{"formula": "YGaN2", "sg": "No. 115", "case": "at 5 GPa", "xc": "PBEsol", "volume per atom [A^3/atom]": 14.0}
{"formula": "Ag2CuIn", "sg": "No. 119", "xc": "PBE", "volume per atom [A^3/atom]": 17.5}
{"formula": "AlHfCN", "sg": "No. 160", "xc": "r2SCAN", "volume per atom [A^3/atom]": 10.7}
{"formula": "Co2ZrSi2", "sg": "I4/mmm", "xc": "PBEsol", "volume per atom [A^3/atom]": 13.2}
{"formula": "chalcopyrite lithium aluminum telluride", "xc": "PBEsol", "volume per atom [A^3/atom]": 29.5}
{"formula": "ordered AlSb0.75As0.25", "sg": "No. 215", "xc": "PBEsol", "volume per atom [A^3/atom]": 27.6}
{"formula": "AlBAs2", "sg": "No. 115", "xc": "PBE", "volume per atom [A^3/atom]": 18.5}
{"formula": "TiCu2Al", "sg": "No. 99", "xc": "LDA", "volume per atom [A^3/atom]": 13.0, "experiment": "TiCu2Al (Fm-3m): volume 13.66 Å³/atom (diffraction)"}
{"formula": "half-Heusler titanium nickel tin", "xc": "SCAN", "volume per atom [A^3/atom]": 16.9, "experiment": "volume 17.47 Å³/atom (diffraction)"}
{"formula": "NbVSi", "sg": "No. 156", "xc": "PBEsol", "volume per atom [A^3/atom]": 15.5}
{"formula": "B1 lithium hydride", "xc": "PET-OMAD-S (machine-learned potential)", "volume per atom [A^3/atom]": 7.8, "experiment": "volume 8.45 Å³/atom (diffraction)"}
{"formula": "InGaBAs3", "sg": "Imm2", "xc": "LDA", "volume per atom [A^3/atom]": 20.5}